HfTe4Cl6 (P-1) by rev-vdW-DF2 => volume per atom 30.5 Å³/atom; vs observed: volume 30.88 Å³/atom (diffraction)
TaMnPd6 (P4/mmm) by r2SCAN => volume per atom 15.1 Å³/atom
WSb14O24 (P1) by HSE06 => volume per atom 19.5 Å³/atom
ReCs<sub>5</sub>O<sub>6</sub> (C2/m, #12) by rev-vdW-DF2 => volume per atom 21.6 Å³/atom
La<sub>3</sub>SrTe<sub>4</sub> (R-3m, #166) by r2SCAN+rVV10 => volume per atom 34.4 Å³/atom
perovskite gadolinium manganite by r2SCAN+U => volume per atom 11.7 Å³/atom; vs observed: volume 11.59 Å³/atom (diffraction)
rutile CrO2 (P42/mnm) by r2SCAN+U => volume per atom 9.5 Å³/atom; vs observed: volume 9.50 Å³/atom (diffraction)
V<sub>3</sub>SnO<sub>9</sub> (P-1, #2) by r2SCAN+U => volume per atom 13.9 Å³/atom
BaSn3O4 (P-62c) by r2SCAN => volume per atom 19.6 Å³/atom
PtRb<sub>2</sub>C<sub>2</sub> (P-3m1, #164) by HSE06 => volume per atom 26.6 Å³/atom; vs observed: volume 26.08 Å³/atom (diffraction)
Li2Ti6O13 (C2/m) by r2SCANh => volume per atom 12.3 Å³/atom; vs observed: volume 12.32 Å³/atom (diffraction)
GeSiTe<sub>3</sub> (P-31m, #162) by vdW-DF-cx => volume per atom 28.1 Å³/atom